{"compound": "Au-Zn compound AuZn₃", "space_group": "Pm-3m", "method": "DFT-PBEsol", "volume [Å^3/atom]": 15, "experiment": "AuZn3 (Pm-3n): volume 15.43 Å³/atom (diffraction)"}